Formula, Symmetry, Case, Functional, Remark, Result, measured
GaPSe4, I-4, -3.6% biaxial strain in the (001) plane, DFT-PBE, -, lattice parameter a 5.756 Å; unit-cell parameter c 9.726 Å; crystallographic density D_x 4.293 g/cc; mean distance to the closest neighbouring atom 2.277 Å; shortest bond length from Se to its first coordination sphere 2.240 Å; first-shell Se bond distance (max.) 2.460 Å, -
Ga3AlAs4, Pm, -, DFT-PBE, -, lattice parameter a 6.685 Å; lattice parameter b 4.066 Å; unit-cell parameter c 7.028 Å; crystallographic density D_x 4.659 g/cc; mean distance to the closest neighbouring atom 2.488 Å; conventional-cell β 90.02 deg, -
SnSi4C3Ge2, P3m1, -, DFT-PBEsol, -, lattice parameter a 3.119 Å; unit-cell parameter c 17.15 Å; crystallographic density D_x 4.739 g/cc, -
YScTaNbO8, P2, -2.4% uniaxial strain along [001], DFT-r2SCAN, -, lattice parameter a 5.035 Å; lattice parameter b 5.686 Å; unit-cell parameter c 5.058 Å; crystallographic density D_x 6.151 g/cc; mean distance to the closest neighbouring atom 1.954 Å; shortest bond length from O to its first coordination sphere 1.869 Å, -
BaSrPb2O6, Imm2, -, DFT-PBEsol, -, lattice parameter a 5.993 Å; lattice parameter b 8.457 Å; unit-cell parameter c 6.052 Å; crystallographic density D_x 7.963 g/cc; mean distance to the closest neighbouring atom 2.253 Å; shortest bond length from O to its first coordination sphere 2.170 Å, -
ZnGeN2, R3m, -, DFT-PBE, -, lattice parameter a 3.224 Å; unit-cell parameter c 15.97 Å; crystallographic density D_x 5.754 g/cc; mean distance to the closest neighbouring atom 1.898 Å; smallest separation between any zinc atom and another atom 1.979 Å, -
CoNiSi4, C2/m, -, DFT-PBEsol, -, lattice parameter a 12.51 Å; lattice parameter b 3.770 Å; unit-cell parameter c 6.535 Å; crystallographic density D_x 5.035 g/cc; mean distance to the closest neighbouring atom 2.293 Å; conventional-cell β 100.1 deg, -
IrAl5, R-3c, -, DFT-PBEsol, -, lattice parameter a 4.671 Å; unit-cell parameter c 28.44 Å; crystallographic density D_x 6.065 g/cc; mean distance to the closest neighbouring atom 2.682 Å; shortest bond length from Ir to its first coordination sphere 2.699 Å; first-shell Ir bond distance (max.) 2.826 Å, -
HfTiO4, P2/c, +1.6% biaxial strain in the (001) plane, DFT-PBE, -, lattice parameter a 4.862 Å; lattice parameter b 5.711 Å; unit-cell parameter c 5.017 Å; crystallographic density D_x 6.926 g/cc; mean distance to the closest neighbouring atom 1.946 Å; shortest bond length from Hf to its first coordination sphere 2.042 Å, unstrained HfTiO4 (Pbcn): density = 7.21 g/cm³
CsCl-type TiZn, -, started as CsCl type, DFT-PBE, -, lattice parameter a 3.145 Å; crystallographic density D_x 6.045 g/cc; mean distance to the closest neighbouring atom 2.724 Å; smallest separation between any zinc atom and another atom 2.724 Å, a = 3.146 Å (B2 (CsCl type))
NaV3Fe2O8, R3m, -, PBE+U, -, lattice parameter a 6.105 Å; unit-cell parameter c 15.03 Å, -
Mn3Fe3Co2, P-4m2, -, DFT-PBEsol, doubtful, lattice parameter a 3.956 Å; unit-cell parameter c 5.613 Å; crystallographic density D_x 8.512 g/cc; mean distance to the closest neighbouring atom 2.407 Å, -
Hf2Zr3O10, R-3m, +3% biaxial strain in the (0001) plane, DFT-PBEsol, -, lattice parameter a 3.677 Å; unit-cell parameter c 42.22 Å; crystallographic density D_x 7.968 g/cc; mean distance to the closest neighbouring atom 2.142 Å; shortest bond length from O to its first coordination sphere 2.123 Å; first-shell O bond distance (max.) 2.230 Å, -
HfSSe, P3m1, -, PBE+D3(BJ), -, lattice parameter a 3.656 Å; unit-cell parameter c 5.925 Å; crystallographic density D_x 7.010 g/cc; mean distance to the closest neighbouring atom 2.579 Å; shortest bond length from S to its first coordination sphere 2.534 Å; first-shell S bond distance (max.) 2.534 Å, -
TiTaAl2, Pmmm, at 3 GPa, DFT-PBEsol, -, lattice parameter a 2.795 Å; lattice parameter b 4.041 Å; unit-cell parameter c 5.566 Å; crystallographic density D_x 7.469 g/cc; mean distance to the closest neighbouring atom 2.770 Å, -
Zr5TiN6, Pmmm, -1% biaxial strain in the (001) plane, DFT-r2SCAN, -, lattice parameter a 3.173 Å; lattice parameter b 4.498 Å; unit-cell parameter c 9.701 Å; crystallographic density D_x 7.053 g/cc; mean distance to the closest neighbouring atom 2.233 Å; shortest bond length from Zr to its first coordination sphere 2.231 Å, -
MoReS4, R3m, -, PBE+D3(BJ), -, lattice parameter a 3.150 Å; unit-cell parameter c 35.73 Å; crystallographic density D_x 6.659 g/cc; mean distance to the closest neighbouring atom 2.398 Å; shortest bond length from S to its first coordination sphere 2.390 Å; first-shell S bond distance (max.) 2.403 Å, -
AgRu, P-6m2, -, DFT-PBEsol, -, lattice parameter a 2.699 Å; unit-cell parameter c 4.728 Å; crystallographic density D_x 11.63 g/cc; mean distance to the closest neighbouring atom 2.699 Å, -
InB4Sb5, R3m, -, rev-vdW-DF2, -, lattice parameter a 3.663 Å; unit-cell parameter c 55.27 Å; crystallographic density D_x 5.948 g/cc; mean distance to the closest neighbouring atom 2.350 Å, -
SnSi7C8, R3m, +2% uniaxial strain along [11-20], DFT-PBE, -, lattice parameter a 3.162 Å; unit-cell parameter c 62.12 Å; crystallographic density D_x 3.766 g/cc; mean distance to the closest neighbouring atom 1.905 Å; shortest bond length from Sn to its first coordination sphere 2.063 Å; first-shell Sn bond distance (max.) 2.214 Å, -
Mg2ScTa, Pmm2, -2% biaxial strain in the (001) plane, DFT-PBEsol, -, lattice parameter a 2.843 Å; lattice parameter b 5.169 Å; unit-cell parameter c 5.388 Å; crystallographic density D_x 5.756 g/cc; mean distance to the closest neighbouring atom 2.843 Å; shortest bond length from Ta to its first coordination sphere 2.843 Å, -
HfTiSe4, P-4m2, -, DFT-PBE, -, lattice parameter a 4.542 Å; unit-cell parameter c 6.622 Å; crystallographic density D_x 6.591 g/cc; mean distance to the closest neighbouring atom 2.627 Å, -
ZrTiO4, Cmmm, -1% biaxial strain in the (001) plane, DFT-PBEsol, -, lattice parameter a 6.568 Å; lattice parameter b 6.633 Å; unit-cell parameter c 3.126 Å; crystallographic density D_x 4.952 g/cc; mean distance to the closest neighbouring atom 1.977 Å; shortest bond length from Ti to its first coordination sphere 1.938 Å, "unstrained ZrTiO4 (orthorhombic, Pbcn): density = 5.15 g/cm³ (theoretical density from unit cell)"
α-SnSe, Pnma, +2.4% biaxial strain in the (100) plane, rev-vdW-DF2, -, lattice parameter a 11.58 Å; lattice parameter b 4.309 Å; unit-cell parameter c 4.546 Å; crystallographic density D_x 5.788 g/cc; mean distance to the closest neighbouring atom 2.774 Å; shortest bond length from Sn to its first coordination sphere 2.774 Å, "SnSe (low-temperature orthorhombic, Pnma): a = 11.53 Å (Pnma setting, powder XRD, on the paper's own axes); unstrained SnSe (orthorhombic, Pnma): density = 6.179 g/cm³ (300 K)"